BaNiGe (Pnma): calculated and measured properties

Volume. In the lab it is 25.03 Å³/atom (293 K, diffraction). Calculations give 24.69 Å³/atom with a learned potential, on a structure that the potential relaxed and DFT didn't, by a learned potential, on a structure that it relaxed and DFT didn't.